DFT results

TiIrRhSn in I-4m2 by r2SCAN+SOC -> DOS near E_F (about ±0.4 eV) 0.446 states/eV per atom, enthalpy of mixing ΔH_mix from the I4/mmm end members TiRh₂Sn and TiIr₂Sn -11.79 meV/atom
Ba2SnPbO6 in C2/m, +1% uniaxial strain along [100] by PBEsol -> energy difference ΔE with respect to the unstrained lattice 0.796 meV/atom, uniaxial normal stress (compression negative) 1.712 GPa
Ni₂PtFe in P4/mmm by r2SCAN -> volume per atom 12.3 A^3/atom
BaSiTe₃ in P1̄ by MS-PBEl -> average electron effective mass 0.76 m_e
Cu₂InSnSb₂ in R3m, at the lattice parameters of Au₂InSnSb₂ by OFR2 (remark: doubtful: it relaxed to a cell whose proportions differ from the given one's by over 8%) -> DOS near E_F (about ±0.2 eV) 0.447 states/eV per atom
KTlLi₃I₅ in Cm by HSE06 -> maximum phonon frequency at Γ (simulation cell) 305.7 cm⁻¹, enthalpy of mixing ΔH_mix from the C2/m end members K₂Li₃I₅ and Tl₂Li₃I₅ 0.114 meV/atom
AgCu in R3̄m by HSE06 -> calculated VBM–CBM gap 0.00 eV
BaCa8As6 in R-3 by r2SCAN -> lowest zone-center optical phonon frequency (negative if imaginary) 68.94 cm⁻¹
Y2Sc2InN5 in Immm by PBEsol -> bulk modulus 184 GPa
FeNi₄Ge₃ in P4/mmm by PET-OMat-S (machine-learned potential) (remark: without LO-TO splitting) -> maximum zone-center phonon frequency (no LO-TO splitting) 240 cm⁻¹
L12 NbRh₃, biaxially strained by +3% in the (110) plane by r2SCAN -> volume per atom 15.1 A^3/atom; vs lab value: unstrained NbRh3 (Pm-3m): volume 14.34 Å³/atom (diffraction)
Co₂RuSi₂ in I4/mmm, +2% biaxial strain parallel to (001), zero out-of-plane strain by r2SCAN -> mean NN distance 2.325 Å, minimum distance from Co to its nearest neighbors 2.214 Å, longest Co bond length in the first coordination shell 2.511 Å
ordered Mg₀.₇₅Hg₀.₂₅S in P4̄3m, biaxially strained by +3% in the (110) plane by r2SCAN (remark: without LO-TO splitting) -> maximum zone-center phonon frequency (no LO-TO splitting) 326 cm⁻¹
MgAs₂O₄ in C2/m by HSE06 -> calculated VBM–CBM gap 4.19 eV
magnesium telluride in P4₂/mnm by LDA -> calculated VBM–CBM gap 2.16 eV; vs lab value: MgTe (phase not stated): band gap 3.5 eV (approximate)
hafnon (hafnium silicate), biaxially strained by +2% in the (100) plane by r2SCAN -> energy difference ΔE with respect to the unstrained lattice 14.54 meV/atom, half-trace of the in-plane stress tensor (compression negative) 10.38 GPa
CaRhN in P4/mmm by PET-MAD-S 1.6 (machine-learned potential) -> volume per atom 16.1 A^3/atom
V₅Ge in Cmmm by r2SCAN -> electron-phonon coupling constant λ 0.467, 300 K electron mean free path 3.631 nm
Mn₇Pd in Im3̄m by LAK -> DOS near E_F (about ±0.2 eV) 0.531 states/eV per atom, near-E_F spin polarization -43.60 %, highest spin magnetic moment among all atomic sites 4.009 μB
Ti₄N in Cmmm by TPSS -> volume per atom 14.4 A^3/atom
CoAlF5 in Immm by HSE06 -> highest spin magnetic moment among all atomic sites 2.719 μB
Al₂NP in Pmn2₁, +2% biaxial strain parallel to (001), zero out-of-plane strain by r2SCAN -> energy difference ΔE with respect to the unstrained lattice 11.87 meV/atom, half-trace of the in-plane stress tensor (compression negative) 6.338 GPa
Pd3PtAg2S6 in P-3m1 by PBEsol (remark: doubtful) -> average electron effective mass 0.20 m_e
strontium scandate in Fd3̄m by BLYP -> volume per atom 14.9 A^3/atom
MoAlGe in P3₂12 by HSE06 -> formation energy -0.30 eV atom⁻¹
InAlSe₃ in R32, at the lattice parameters of InAlS₃ by HSE06 -> calculated VBM–CBM gap 2.08 eV
In5P3As2 in Imm2 by PBEsol -> formation energy -0.20 eV atom⁻¹
MgAg₂SnSe₄ in P4̄2m, uniaxial strain ε = +3% along [001] by r2SCAN -> lowest zone-center optical phonon frequency (negative if imaginary) 17.93 cm⁻¹
A15 V₃Sb by GAM -> lowest zone-center optical phonon frequency (negative if imaginary) 135.5 cm⁻¹
Ba₄Cd₂BiAsSb₂ in Pm by PET-MAD-S 1.6 (machine-learned potential) -> volume per atom 36.8 A^3/atom
GaAl₂NAs₂ in Cm by PBEsol -> volume per atom 18.7 A^3/atom
CuInSiS₄ in I4̄, biaxially strained by -0.5% in the (001) plane by r2SCAN -> volume per atom 21.7 A^3/atom